Calculated properties

TaZr2Mo5 in I4/mmm | r²SCAN | D(E) averaged from about 0.2 eV below to about 0.2 eV above EF 0.865 states/eV per atom
WVHf2 in No. 225 | PBEsol+SOC | D(E) averaged from about 0.2 eV below to about 0.2 eV above EF 1.284 states/eV per atom | max. atomic spin moment ms 1.928 Bohr magnetons | magnitude of the largest atomic orbital magnetic moment 0.128 Bohr magnetons
Hf2ZrS4Te2 in P3m1, at 4 GPa | HSE03 | D(E) averaged from about 0.2 eV below to about 0.2 eV above EF 0.194 states/eV per atom
AlPt2Pd2 in No. 12 | r²SCAN | D(E) averaged from about 0.2 eV below to about 0.2 eV above EF 0.749 states/eV per atom | polycrystalline shear modulus in the Voigt-Reuss-Hill approximation 47.39 GPa | VRH Young's modulus 132.4 GPa | Poisson's ratio from the Hill-averaged bulk and shear moduli 0.397 | speed of sound (longitudinal, polycrystalline) 4.423 km s⁻¹ | polycrystalline transverse sound velocity 1.829 km s⁻¹
Co8Pd in No. 139 | r2SCAN+rVV10 | D(E) averaged from about 0.2 eV below to about 0.2 eV above EF 0.726 states/eV per atom | spin polarization ratio near the Fermi energy -64.50 % | max. atomic spin moment ms 1.968 Bohr magnetons
Ni2B in No. 140, +2.4% [001] uniaxial strain, lateral dimensions fixed | TPSS | D(E) averaged from about 0.2 eV below to about 0.2 eV above EF 0.596 states/eV per atom
In2Fe2LaB in No. 123 | GGA-PBEsol | D(E) averaged from about 0.2 eV below to about 0.2 eV above EF 0.721 states/eV per atom | polycrystalline shear modulus in the Voigt-Reuss-Hill approximation 84.68 GPa | VRH Young's modulus 207.2 GPa | elastic stiffness c11 266.6 GPa | elastic stiffness c12 66.01 GPa | elastic stiffness c13 71.66 GPa
Al3Pd2Ba in No. 191 | GGA-PBEsol | D(E) averaged from about 0.2 eV below to about 0.2 eV above EF 0.693 states/eV per atom | direction-averaged Drude plasma frequency 5.633 eV | free-carrier plasma energy in the c direction 6.789 eV | direction-averaged resistivity scaling figure of merit (ρ0λ) 10.07 10⁻¹⁶ Ω m² | product of resistivity and electron mean free path in the ab plane 11.65 10⁻¹⁶ Ω m² | (ρλ)_c 7.929 10⁻¹⁶ Ω m²
Sc4Sb2AsTe in No. 65 | WC | D(E) averaged from about 0.2 eV below to about 0.2 eV above EF 0.347 states/eV per atom
WRu2In in P4/mmm | r2SCAN+D3(BJ)-ATM+SOC | D(E) averaged from about 0.2 eV below to about 0.2 eV above EF 0.841 states/eV per atom | mean carrier speed at the Fermi energy 4.167 10⁵ m/s
AlTi2N in No. 194, +0.5% biaxial strain parallel to (0001) | optB86b-vdW | D(E) averaged from about 0.2 eV below to about 0.2 eV above EF 0.475 states/eV per atom | E_strain 0.574 meV atom⁻¹ | average in-plane normal stress (+ tensile, − compressive) 1.622 GPa
AlGaNP in No. 115 | optB88-vdW | D(E) averaged from about 0.2 eV below to about 0.2 eV above EF 0.075 states/eV per atom
Fe2AlSi in P4/mmm, -3.6% biaxial strain in the (100) plane, other dimensions held | SCAN | D(E) averaged from about 0.2 eV below to about 0.2 eV above EF 0.680 states/eV per atom | mean carrier speed at the Fermi energy 3.253 10⁵ m/s | E_strain 60.10 meV atom⁻¹ | average in-plane normal stress (+ tensile, − compressive) -26.61 GPa
Ru2Ni in I4/mmm, on the lattice of Ru2Pt | vdW-DF-C09 | D(E) averaged from about 0.2 eV below to about 0.2 eV above EF 1.329 states/eV per atom | mean carrier speed at the Fermi energy 3.572 10⁵ m/s
Hf3Mn2Pd in P4/mmm | GGA-PBEsol | D(E) averaged from about 0.2 eV below to about 0.2 eV above EF 0.543 states/eV per atom | polycrystalline shear modulus in the Voigt-Reuss-Hill approximation 66.02 GPa | VRH Young's modulus 176.0 GPa | elastic stiffness c11 314.3 GPa | elastic stiffness c12 100.2 GPa | elastic stiffness c13 115.5 GPa
CrVMoTaC2 in No. 99, +2% uniaxial deformation along [110] | GGA-PBEsol | D(E) averaged from about 0.2 eV below to about 0.2 eV above EF 0.520 states/eV per atom | E_strain 7.828 meV atom⁻¹ | σ_uniaxial (tensile > 0) 11.01 GPa
Pt2KP2 in No. 139 | rVV10 | D(E) averaged from about 0.2 eV below to about 0.2 eV above EF 0.460 states/eV per atom
hcp Co in P63/mmc, +2% uniaxial strain along [1-100] | GGA-PBEsol | D(E) averaged from about 0.2 eV below to about 0.2 eV above EF 0.845 states/eV per atom | spin polarization ratio near the Fermi energy -61.60 % | max. atomic spin moment ms 1.637 Bohr magnetons | E_strain 3.889 meV atom⁻¹ | σ_uniaxial (tensile > 0) 5.974 GPa; vs experiment: unstrained Co (P63/mmc): ordered moment = 1.71 μB (powder, for Co)
PdFe4Hf in No. 216, under +2.25% shear between [110] and [001] | r²SCAN | D(E) averaged from about 0.2 eV below to about 0.2 eV above EF 0.731 states/eV per atom | spin polarization ratio near the Fermi energy -66.57 % | max. atomic spin moment ms 2.655 Bohr magnetons | E_strain 1.960 meV atom⁻¹ | shear stress τ 2.079 GPa
L21 InPd2Zr | GGA-PBEsol | D(E) averaged from about 0.2 eV below to about 0.2 eV above EF 0.678 states/eV per atom | mean carrier speed at the Fermi energy 3.927 10⁵ m/s
RhTi6Te2 in No. 189 | r²SCAN | D(E) averaged from about 0.2 eV below to about 0.2 eV above EF 0.783 states/eV per atom
Au2MoMg in No. 123 | TM (remark: doubtful) | D(E) averaged from about 0.2 eV below to about 0.2 eV above EF 0.513 states/eV per atom
WFePb2O6 in No. 225, with the lattice vectors of Ba2FeWO6 | r²SCAN | D(E) averaged from about 0.2 eV below to about 0.2 eV above EF 0.237 states/eV per atom | spin polarization ratio near the Fermi energy -100 % | max. atomic spin moment ms 3.807 Bohr magnetons
Ni2FeMgC in No. 123, -1.5% uniaxial deformation along [100] | GGA-PBEsol | D(E) averaged from about 0.2 eV below to about 0.2 eV above EF 0.484 states/eV per atom | spin polarization ratio near the Fermi energy -13.73 % | max. atomic spin moment ms 0.339 Bohr magnetons | E_strain 2.597 meV atom⁻¹ | σ_uniaxial (tensile > 0) -5.381 GPa
Co2LuGe2 in No. 139, +1.5% uniaxial deformation along [001] | HISS | D(E) averaged from about 0.2 eV below to about 0.2 eV above EF 0.196 states/eV per atom | E_strain 2.337 meV atom⁻¹ | σ_uniaxial (tensile > 0) 3.274 GPa
NiFe3B2 in No. 42 | GGA-PBEsol | D(E) averaged from about 0.2 eV below to about 0.2 eV above EF 0.748 states/eV per atom | spin polarization ratio near the Fermi energy -18.82 % | polycrystalline shear modulus in the Voigt-Reuss-Hill approximation 130.3 GPa | VRH Young's modulus 334.9 GPa | max. atomic spin moment ms 1.976 Bohr magnetons | Poisson's ratio from the Hill-averaged bulk and shear moduli 0.286
VZr2B4 in No. 71, +1.2% biaxial strain parallel to (001) | HSE | D(E) averaged from about 0.2 eV below to about 0.2 eV above EF 0.380 states/eV per atom | E_strain 3.255 meV atom⁻¹ | average in-plane normal stress (+ tensile, − compressive) 4.168 GPa
NbTi2SiC4 in P3m1 | AM05 | D(E) averaged from about 0.2 eV below to about 0.2 eV above EF 0.324 states/eV per atom
CoMoF6 in R-3 | GGA-PBEsol (remark: not the ground state; doubtful) | D(E) averaged from about 0.2 eV below to about 0.2 eV above EF 1.361 states/eV per atom | spin polarization ratio near the Fermi energy 34.88 %
Ni2RhSc3 in No. 123 | r2SCAN+rVV10 | D(E) averaged from about 0.2 eV below to about 0.2 eV above EF 0.550 states/eV per atom
ZrHfSe3Te in No. 156, -2.25% uniaxial deformation along [1-100] | rVV10 | D(E) averaged from about 0.2 eV below to about 0.2 eV above EF 0.208 states/eV per atom | E_strain 3.475 meV atom⁻¹ | σ_uniaxial (tensile > 0) -1.812 GPa
Ga2Ni2MgLa in No. 164, under 6 GPa | HSE | D(E) averaged from about 0.2 eV below to about 0.2 eV above EF 0.443 states/eV per atom